| crystal | space group | functional | remark | result | measured |
|---|---|---|---|---|---|
| Lu2S2Te | Immm | optB88-vdW | without LO-TO splitting | top zone-centre optical mode 322 cm⁻¹ | - |
| Si3C | P31m, trigonal | LDA | - | ΔE_f 0.07 eV atom⁻¹ | - |
| antiperovskite Ba3SnO | - | revTPSS | - | atomic volume 32.3 Å³ per atom | volume 32.34 Å³/atom (diffraction) |
| Fe9ZnCd2 | Cmmm, orthorhombic | rev-vdW-DF2 | doubtful | density of states N(E) averaged over approximately E_F ± 0.4 eV 1.144 states/eV per atom; spin polarization around the Fermi energy 0.85 %; maximum local spin moment 1.850 μB | - |
| In2GaAsPSb | Cm, monoclinic | SOGGA | - | Debye temperature from elastic constants 257.4 K | - |
| W7Ir | Pm-3, cubic | HSE06 | doubtful | density of states N(E) averaged over approximately E_F ± 0.2 eV 0.713 states/eV per atom | - |
| KNa2P | Pmmn, orthorhombic | HSE06 | - | calculated energy band gap 0.86 eV | - |
| Ir3Ga | I4/mcm, tetragonal | PBEsol | - | density of states N(E) averaged over approximately E_F ± 0.2 eV 0.866 states/eV per atom; Hill-averaged shear modulus G_H 105.8 GPa; E_Hill 284.8 GPa; C11 466.8 GPa; C12 223.5 GPa; C13 237.7 GPa | - |
| HfSn2Se6 | R-3, rhombohedral | HSE06+D3(BJ) | - | ΔE_f -0.74 eV atom⁻¹ | - |
| BeHgS2 | P-4m2, tetragonal | r2SCAN | - | atomic volume 19.6 Å³ per atom | - |
| MgTi2C | R-3m | LDA (VWN) | - | density of states N(E) averaged over approximately E_F ± 0.2 eV 0.573 states/eV per atom; average Fermi velocity 2.485 10⁵ m/s | - |
| YZrAg4 | Cmmm, orthorhombic | SCAN | - | density of states N(E) averaged over approximately E_F ± 0.2 eV 0.342 states/eV per atom | - |